Within DFT-PBEsol, ordered Hf0.75Zr0.25O2 [P-4m2] is found to have a V/N of 11 Å^3/atom.
Within DFT-r2SCAN, L12 CoNi3 [Pm-3m] is found to have a V/N of 11 Å^3/atom.
Measurements on ScN (Fm-3m) find a volume of 10.94 Å³/atom (diffraction). h-ScN [P63/mmc] was studied in PET-MAD-S 1.6+D3(BJ) (machine-learned potential), where its V/N equals 13 Å^3/atom.
As measured, BiCa2 (I4/mmm) has a volume of 30.71 Å³/atom (diffraction). Within CHGNet 0.3.0 (machine-learned potential), BiCa2 [I4/mmm] is found to have a V/N of 34 Å^3/atom.
BaCaCd2O4 [P4/mmm] was studied in MACE-MPA-0 (machine-learned potential), where its V/N equals 17 Å^3/atom.
ordered Sn0.25Ge0.625Si0.125 [P3m1] was studied in DFT-r2SCAN, where its V/N equals 25 Å^3/atom.
Within PET-OMAD-S (machine-learned potential), ordered Hf0.5Zr0.5 [P-6m2] is found to have a V/N of 22 Å^3/atom.
Within DFT-r2SCAN, ordered Sc0.75Al0.25N [Pmmm] (-0.75% (100) biaxial strain) is found to have a V/N of 11 Å^3/atom.
As measured, unstrained In5Cl9 (R-3c) has a volume of 28.01 Å³/atom (diffraction). In5Cl9 [R-3c] (+1.2% biaxial strain in the (0001) plane) was studied in PET-OMAD-S (machine-learned potential), where its V/N equals 28 Å^3/atom.
Within DFT (LDA), SnSiSe4 [C2] is found to have a V/N of 29 Å^3/atom.
MoIrO5 [Amm2] was studied in DFT-PBE, where its V/N equals 13 Å^3/atom.
PtAu3Bi2Sn2 [P3m1] (at 2 GPa) was studied in SevenNet-l3i5 (machine-learned potential), where its V/N equals 24 Å^3/atom.